Simulation summary

At the MACE-MPA-0 (machine-learned potential) level, the (11-20) surface of IrRhCoNi (R3m) (6.6 Å film) shows a γ_surf of 2.42 J/m2.

According to B3PW91, Li4SrAs2 (R-3m, rhombohedral) has a theoretical max. energy gap near EF of 1.995 eV and a theoretical energy gap between occupied and unoccupied states of 1.995 eV.

According to HSE, a (100)-oriented UBN surface (Cmcm, orthorhombic) (3.5 Å thick film) (remark: doubtful: it includes the strain energy of another functional's geometry) has a γ_surf of 2.53 J/m2.

At the HSE level, a (110)-oriented Au5Cu3 surface (P4/mmm, tetragonal) (6.0 Å thick film) (remark: doubtful) shows a density of electronic states g(E) within roughly 0.2 eV on either side of the Fermi level of 0.265 states/eV per atom.

At the M11-L level, Sc2IrRu3As4 (C222, orthorhombic) shows a density of electronic states g(E) within roughly 0.4 eV on either side of the Fermi level of 0.491 states/eV per atom.

In experiments on EuI2 (Pnma), the volume is 41.82 Å³/atom (293 K, diffraction). At the GGA-PBEsol level, orthorhombic EuI2 (Pbca, orthorhombic) shows an atomic volume of 38.3 Å³/atom.

According to GGA-PBEsol, cadmium incorporated on the gallium sublattice (CdGa) (site 1 of 4) in Ga6P2As3Sb (Pmm2, orthorhombic) (1/12 substitution) (remark: doubtful) has an energy of substitution of 0.95 eV.

At the HSE level, a neutral yttrium antisite on the copper site (YCu) in YScCu (I4mm, tetragonal) (27-atom supercell) shows a density of electronic states g(E) within roughly 0.4 eV on either side of the Fermi level of 0.761 states/eV per atom.